According to DFT-r2SCAN, Na₃PO₄ in P4̄3n, cubic has a calculated electronic band gap of 4.60 eV. According to DFT-HSE06, Ca₃Si₈P₁₄ in P2₁/c, monoclinic has a calculated electronic band gap of 1.51 eV. At the evGW0 level, MgGa2GeN4 in I-42m shows a calculated electronic band gap of 3.96 eV. According to DFT-HSE06, ScNb₃O₆ in R3̄, rhombohedral has a calculated electronic band gap of 1.09 eV. According to DFT-HSE06, SrBeSbF in P4/nmm, tetragonal has a calculated electronic band gap of 1.17 eV. At the DFT-HSE06 level, ZrMo₂O₈ in C2/m, monoclinic shows a calculated electronic band gap of 4.23 eV. At the DD-RSH-CAM with spin-orbit coupling level, CuBe₂GaSe₄ in I4̄, tetragonal shows a calculated electronic band gap of 2.96 eV. At the DFT-HSE06 level, ordered AgMg₂.₅Cd₁.₅I₉ in C2, monoclinic shows a calculated electronic band gap of 3.43 eV. According to rev-vdW-DF2, Sr₂Te₅Cl₂ in P2₁/c, monoclinic has a calculated electronic band gap of 0.00 eV. According to DFT-HSE06, Lu₄SnGe₂O₁₂ in C2/m, monoclinic has a calculated electronic band gap of 4.65 eV. At the DFT-r2SCAN level, Mo₇Tc in Im3̄m, cubic shows a calculated electronic band gap of 0.00 eV. At the HSE06+D3 level, Cu₂VTe₂ in R3̄m, rhombohedral shows a calculated electronic band gap of 1.67 eV. At the r2SCAN+rVV10 level, Cu₃Mg₂SbO₆ in R3̄c, rhombohedral shows a calculated electronic band gap of 1.44 eV. According to DFT-HSE06, CoGaV3Se8 in R3m has a calculated electronic band gap of 1.26 eV. According to DFT-r2SCAN, Pd₁₇Ga₅Th₁₀O₁₈ in I4/mmm, tetragonal has a calculated electronic band gap of 0.00 eV. At the r2SCAN+rVV10 level, AlGe2Si2As in Pmn21 shows a calculated electronic band gap of 0.83 eV. According to r2SCANh, MnV₅O₁₂ in Amm2, orthorhombic has a calculated electronic band gap of 0.80 eV. At the r2SCAN+U level, MgTiO₃ in C2/m, monoclinic shows a calculated electronic band gap of 3.45 eV. When MgTiO3 (R-3) is measured, the band gap is 3.7 eV (298 K). At the DFT-HSE06 level, BePt4S5 in I-4m2 shows a calculated electronic band gap of 1.75 eV. According to DFT-HSE06, wurtzite BeO in P63mc has a calculated electronic band gap of 9.57 eV. In the lab, BeO (P63mc) shows a band gap of 10.59 eV (wurtzite). According to DFT-HSE06, ZnSiAs₂ in Pmc2₁, orthorhombic has a calculated electronic band gap of 0.89 eV. In experiments on ZnSiAs2 (chalcopyrite, I-42d), the band gap is 1.74 eV (298 K, pseudodirect). According to DD-RSH-CAM with spin-orbit coupling, chalcopyrite CuAlS₂ has a calculated electronic band gap of 3.94 eV. In the lab, it shows a band gap of 3.49 eV (300 K, optical). According to DFT-HSE06, CdInPS in P3m1 has a calculated electronic band gap of 1.62 eV. At the r2SCAN+rVV10 level, Zn₄Sn₂SeS₃Cl₈ in Pm, monoclinic shows a calculated electronic band gap of 1.63 eV. At the DFT-HSE06 level, Pr2Sn2O7 in Fd-3m (remark: 4f levels left out) shows a calculated electronic band gap of 4.46 eV. At the DFT-HSE06 level, MgBe₅N₄ in P6₃mc, hexagonal shows a calculated electronic band gap of 3.78 eV. According to DFT-HSE06, ZnAl₂GeSb₄ in Pmn2₁, orthorhombic has a calculated electronic band gap of 0.72 eV. According to DFT-HSE06, Ge₄O₃Se₅ in P2, monoclinic has a calculated electronic band gap of 2.44 eV. At the DFT-r2SCAN level, Hf2B2N in P63/mmc shows a calculated electronic band gap of 0.00 eV. According to DFT-HSE06, AlNbO₃ in P6̄m2, hexagonal has a calculated electronic band gap of 2.19 eV. According to G0W0 with spin-orbit coupling, BiBr₃ in R3̄c, rhombohedral has a calculated electronic band gap of 1.99 eV. According to DFT-HSE06, ordered NaInSb₃.₅As₀.₅ in P2₁/m, monoclinic has a calculated electronic band gap of 0.76 eV.